1. orthorhombic Ti₄CN₃ (space group Cmmm): DFT (r2SCAN) near-Fermi-level density of states (DOS, window half-width ≈ 0.2 eV) 0.362 states/eV per atom
2. tetragonal Sc₂PtGa (space group P4/mmm): MACE-MPA-0 (machine-learned potential) Voigt–Reuss–Hill shear modulus 38.55 GPa, Young's modulus E in the Hill approximation 101.6 GPa, single-crystal elastic constant C11 125.3 GPa, single-crystal elastic constant C12 92.53 GPa, single-crystal elastic constant C13 69.94 GPa, single-crystal elastic constant C33 122.5 GPa
3. cubic CrCu₃ (space group Pm3̄m): DFT (PBEsol) (remark: not the ground state) ΔE_f 0.29 eV/atom
4. Pd3In4 (space group R-3m): PET-MAD-S 1.6 (machine-learned potential) V/N 20.9 Å3/atom
5. Co4Cu3 (space group I4/mmm): DFT (r2SCAN) magnetic moment per atom 1.04 μB per atom
6. orthorhombic Rh₂NiCuAl₄ (space group Amm2), pressure: 5 GPa: r2SCAN+rVV10+SOC near-Fermi-level density of states (DOS, window half-width ≈ 0.2 eV) 0.358 states/eV per atom
7. trigonal Ce₂ZrO₆ (space group P3̄m1): r2SCAN+rVV10 V/N 12.5 Å3/atom
8. trigonal IrCoPbO₆ (space group P3̄1c): DFT (PBEsol) V/N 12.1 Å3/atom
9. tetragonal MgScHf (space group I4mm): WC near-Fermi-level density of states (DOS, window half-width ≈ 0.2 eV) 0.778 states/eV per atom, ⟨v_F⟩ 2.739 10⁵ m/s
10. orthorhombic InAlPAs (space group Pmm2), pressure: 1.5 GPa: DFT (PBEsol) longest P bond length in the first coordination shell 2.527 angstrom, relative change in volume ΔV/V_0 -2.030 %
11. monoclinic AgAlS₂O₈ (space group C2/m): DFT (PBEsol) strong optical absorption onset E_onset at 10 μm⁻¹ 6.200 eV, reflectance (589 nm) 7.170 %, real part of the complex refractive index at 589 nm 1.731, extinction coefficient κ (λ = 589 nm) 0.000, real part of the complex refractive index at 193 nm 2.127, extinction coefficient κ (λ = 193 nm) 0.237
12. Ta3Ti3WIr5 (space group Cmm2), at 10 GPa: DFT-LDA near-Fermi-level density of states (DOS, window half-width ≈ 0.4 eV) 0.652 states/eV per atom
13. bcc Rh: DFT-LDA (remark: doubtful: it includes the strain energy of another functional's geometry) energy relative to the face-centred cubic (fcc) structure 412.2 meV atom⁻¹
14. tetragonal Ag (space group I4/mmm): DFT-LDA V/N 16.1 Å3/atom; vs experimental value: Ag (Fm-3m): volume 17.06 Å³/atom (diffraction)
15. Cd6S2Se3Te (space group Pm), -1.6% uniaxial strain along [001]: DFT (r2SCAN) calculated minimum direct band gap 0.864 eV
16. rhombohedral Cd₂Pb₃S₃Se₂ (space group R3̄m): mTASK calculated E_gap 1.66 eV
17. cubic RuPd₃ (space group Pm3̄m), using the FePd₃ cell parameters: DFT-LDA (remark: doubtful) ⟨v_F⟩ 3.271 10⁵ m/s
18. rhombohedral In₃Se₃S (space group R3̄m): DFT-LDA V/N 25.8 Å3/atom
19. KTlCa2Br6 (space group R3), on the lattice of KTlPb2Br6: SCAN calculated minimum direct band gap 4.585 eV
20. trigonal Ti₃NbSe₈ (space group P3̄m1): rev-vdW-DF2 calculated E_gap 0.00 eV
21. tetragonal Ni₈Zn (space group I4/mmm), under uniaxial strain of +2% in the [110] direction, other dimensions fixed: DFT (PBEsol) near-Fermi-level density of states (DOS, window half-width ≈ 0.2 eV) 1.589 states/eV per atom, near-E_F spin polarization -70.24 %, maximum local spin moment 0.520 Bohr magnetons, E_strained − E_unstrained 3.902 meV atom⁻¹, σ_uniaxial (tensile > 0) 5.519 GPa
22. tetragonal Hf₂Pt₂Co₂ZnGa (space group P4̄m2): optB88-vdW near-Fermi-level density of states (DOS, window half-width ≈ 0.2 eV) 0.677 states/eV per atom, near-E_F spin polarization -22.89 %, maximum local spin moment 0.914 Bohr magnetons
23. MgCdZn2Se4 (space group I-4m2): MACE-MPA-0 (machine-learned potential) V/N 20.9 Å3/atom
24. tetragonal Hf₈Ni (space group I4/mmm): SOGGA (remark: doubtful: it includes the strain energy of another functional's geometry) ΔE_f 0.07 eV/atom